Task: estimate the DFT-PBEsol result for Ca1 Cr1 O1 S1 (Cmc21, no. 36).
Answer: isotropic aggregate V_S 2.799 km s⁻¹ and Θ_D (elastic) 368.6 K

Q: What does BEEF-vdW give for B2 TiAl (Pm-3m)?
A: The E_form is -0.3 eV/atom.
In the lab, TiAl (L10 (γ), P4/mmm) shows a formation enthalpy of -75.3 kJ/mol, or -0.39 eV/atom (298 K).

Task: estimate the DFT-PBEsol result for Be2SSe (P-4m2) (at 8 GPa).
Answer: computed min. direct gap 2.358 eV

Q: What does AK13 give for Rb2SeI4 (I4/mmm)?
A: The mean electronic dielectric constant ε_∞ is 3.392 and the polarization-averaged long-wavelength refractive index is 1.842.

Task: estimate the DFT-PBEsol result for cadmium selenide (P42/mnm, no. 136) (remark: without LO-TO splitting).
Answer: highest optical phonon frequency at Γ 196 1/cm

Q: What does PET-OMat-S (machine-learned potential) give for Ba4 Cu1 Pt2 Sb4 Zn1 (Imm2, no. 44) (uniaxially strained by -2% along [001])?
A: The lowest ω_opt(Γ) (< 0 if imaginary) is 40.85 1/cm.

Q: What does PET-MAD-S 1.6+D3(BJ) (machine-learned potential) give for arsenic trifluoride (Pna21, no. 33)?
A: The atomic volume is 15 Å3/atom.

Task: estimate the DFT-r2SCAN result for AgIn2NiBiSb (C2) (at 8 GPa) (remark: without LO-TO splitting).
Answer: highest optical phonon frequency at Γ 192 1/cm

Task: estimate the DFT-PBEsol result for Cd1 Ge1 K2 Te4 (I-4, no. 82).
Answer: E_form -0.5 eV/atom

Q: What does r²SCAN+rVV10 give for Au2 Cu1 Pt3 (P-3m1, no. 164)?
A: The E_form is 0.0 eV/atom.

Q: What does DFT-HSE06 give for Al3 Ga1 N5 Y1 (Imm2, no. 44)?
A: The computed band gap is 3.2 eV.

Task: estimate the DFT-r2SCAN result for B3 beryllium sulfide (uniaxial ε_[001] = +2%, ε_⊥ = 0).
Answer: lowest ω_opt(Γ) (< 0 if imaginary) 538.4 1/cm

Q: What does DFT-HSE06 give for Ca1 La1 (P4/nmm, no. 129)?
A: The computed band gap is 0.0 eV.

Q: What does DFT-HSE06 give for Ba2 Ge1 Si1 Zn2 (P-6m2, no. 187) (same cell size and shape as Ba2Zn2SiSn) (remark: without LO-TO splitting)?
A: The highest optical phonon frequency at Γ is 216 1/cm.

Q: What does DFT-HSE06 give for MgScCu2 (Fm-3m) (+2% biaxial strain in the (111) plane, other dimensions held)?
A: The computed band gap is 0.0 eV.

Task: estimate the rMS-RPBEl result for V3Ru (Pm-3n).
Answer: mean density of states in a window of roughly ±0.2 eV centred on E_F 0.799 states/eV per atom

Task: estimate the HISS result for Pd10ZnCd (C2/m).
Answer: mean density of states in a window of roughly ±0.4 eV centred on E_F 0.698 states/eV per atom

Q: What does MACE-MPA-0 (machine-learned potential) give for Co1 Pd1 Zr4 (P4/mmm, no. 123)?
A: The atomic volume is 19 Å3/atom.

Q: What does BEEF-vdW give for Cu1 Rh1 (R-3m, no. 166) (same cell size and shape as PtCu)?
A: The total magnetic moment per atom is 0.2 μB/atom.

Task: estimate the DFT-PBEsol result for WPd2 (Immm) (+2% biaxial strain in the (001) plane).
Answer: atomic volume 15 Å3/atom

Task: estimate the DD-r²SCANH result for Al1 C1 N1 Si1 (P3m1, no. 156) (uniaxially strained by -1.6% along [11-20]).
Answer: computed band gap 4.8 eV

Q: What does DFT-PBEsol give for calcium chloride (P42/mnm, no. 136)?
A: The E_form is -2.4 eV/atom.
Measurements on CaCl2 (Pnnm) find a formation enthalpy of -795.4 kJ/mol (quoted from a thermochemical compilation).

Task: estimate the DFT (LDA) result for Ag1 Al1 Au2 (P63/mmc, no. 194).
Answer: atomic volume 17 Å3/atom

Task: estimate the GLLB-SC result for solid hydrogen peroxide (HO) (+2.4% equibiaxial strain in (110), other strain components zero).
Answer: computed min. direct gap 8.166 eV